How well do first-principles methods describe scottyite (BaCu2Si2O7)?

Volume: calculated: r2SCAN+U 13.04 Å³/atom; DFT-r2SCAN 13.02 Å³/atom | expt.: 13.04 Å³/atom (diffraction); 12.93 Å³/atom (diffraction); 12.96 Å³/atom (diffraction); 12.99 Å³/atom (diffraction)